alpha-cadmium sulphate by PBE0@PBE => computed band gap 6.0 eV
t-zirconium dioxide, uniaxially strained by +3% along [110] by GW (G0W0 from PBE) => computed band gap 5.2 eV [measured: unstrained ZrO2 (tetragonal, P42/nmc): band gap 5.8 eV]
VAlSe3 [R32] by PBEsol+U => computed band gap 0.0 eV
AlBNP [P3m1], ε_biax = -1% in the (0001) plane by LDA => computed band gap 1.1 eV
ScCoTe [P-43m] by PBEsol => computed band gap 0.0 eV
SrAl2HfO6 [P4/mmm] by RPBE => computed band gap 2.3 eV
TiNbAlC [P-6m2], +1.6% biaxial (0001) strain at constant perpendicular cell length by PBEsol => computed band gap 0.0 eV
double perovskite Sr2TiMoO6 [Fm-3m], in the Sr2MnMoO6 lattice by HSE06 => computed band gap 0.0 eV
HfSeTe [P2/m] by PBE0 => computed band gap 0.0 eV
CrSeO6 [P4mm] by PBEsol => computed band gap 0.0 eV
V5B2Si [I4/mcm] by LAK => computed band gap 0.0 eV
PbSi4CGe4 [Imm2], ε_biax = +2% in the (001) plane by PBE => computed band gap 0.0 eV
Ba2ZnS3 [P-6] by PBEsol+D3(BJ) => computed band gap 1.2 eV [measured: Ba2ZnS3 (Pnma): band gap 3.18 eV (powder, optical absorption spectrum)]
RhAuPb4 [I422], ε_biax = +2% in the (001) plane by LDA => computed band gap 0.0 eV
monoclinic sodium hydroxide [P21/m], ε_biax = +1% in the (001) plane by PBE => computed band gap 2.9 eV
tellurium diiodide [P42/mnm], at 2 GPa by PBE+D3(BJ) (remark: doubtful: the gap is so narrow that the bands may be crossed or inverted) => computed band gap 0.0 eV
ordered Si0.5Ge0.5C [P-6m2], ε_biax = -1.5% in the (10-10) plane by rev-vdW-DF2 => computed band gap 1.4 eV
bismuth oxide bromide [Pnma] by HSEsol => computed band gap 3.6 eV [measured: BiOBr (P4/nmm): band gap 2.75 eV]
Sn3PbGe4Si4 [Cm], uniaxially strained by +0.5% along [010] by revTPSS => computed band gap 0.0 eV
ordered NaCl0.6Br0.4 [Immm] by HSE06@PBE => computed band gap 5.5 eV
SiH [P-3m1], -3% biaxial (0001) strain at constant perpendicular cell length by r2SCAN+D3(BJ) => computed band gap 2.2 eV
Y2Sc5GaN8 [P4/mmm] by HSE06 => computed band gap 1.1 eV
TiSnSe4, sheet, +1.6% biaxial strain in its plane by PBEsol => computed band gap 0.0 eV
HfTi3O8 [P2/m] by HSE06 => computed band gap 3.5 eV